Computed values

Within r2SCAN, Ca$_{3}$Pd$_{2}$Sn$_{2}$ in Pbcm is found to have a cell volume per atom of 24.9 Å³/atom.

Within r2SCAN+U+rVV10, MgNbOF$_{5}$·4H$_{2}$O in P2$_{1}$ is found to have a cell volume per atom of 9.6 Å³/atom.

Mg$_{3}$FeO$_{4}$ in Pm$\bar{3}$m was studied in r2SCAN+U, where its cell volume per atom equals 9.6 Å³/atom.

V$_{2}$Ru$_{3}$Be in P$\bar{3}$m1 was studied in r2SCAN, where its cell volume per atom equals 12.5 Å³/atom.

Within r2SCAN+U, double perovskite La$_{2}$FeCrO$_{6}$ in P2$_{1}$/c is found to have a cell volume per atom of 12.0 Å³/atom.

YMnGe in Pnma was studied in r2SCAN, where its cell volume per atom equals 20.0 Å³/atom. As measured, it has a volume of 19.69 Å³/atom (diffraction).

Within r2SCAN+rVV10, K$_{2}$Pd$_{3}$Se$_{4}$ in Fddd is found to have a cell volume per atom of 24.8 Å³/atom.

YTaN2 in R-3m was studied in r2SCAN, where its cell volume per atom equals 12.2 Å³/atom.

Within rev-vdW-DF2, SnS$_{2}$ in P2$_{1}$/c is found to have a cell volume per atom of 27.2 Å³/atom.

ZrMnIr in Imma was studied in r2SCAN, where its cell volume per atom equals 16.3 Å³/atom.

Y$_{4}$MgS$_{2}$ in Cmcm was studied in PBEsol, where its cell volume per atom equals 24.7 Å³/atom.

Within r2SCAN+rVV10, ZrMo$_{2}$O$_{8}$ in C2/m is found to have a cell volume per atom of 14.3 Å³/atom. Measurements on ZrMo2O8 (C2/c) find a volume of 13.00 Å³/atom (diffraction).

Within r2SCAN, Eu$_{3}$InN in Pm$\bar{3}$m is found to have a cell volume per atom of 25.9 Å³/atom.

Within r2SCAN, RbFe2P2 in I4/mmm is found to have a cell volume per atom of 20.8 Å³/atom.

Zr$_{27}$Ti$_{26}$C$_{54}$Se in P$\bar{1}$ (treated as non-magnetic) was studied in r2SCAN, where its cell volume per atom equals 11.7 Å³/atom.

Mg$_{2}$CdO$_{3}$ in P$\bar{3}$m1 was studied in r2SCAN+rVV10, where its cell volume per atom equals 10.4 Å³/atom.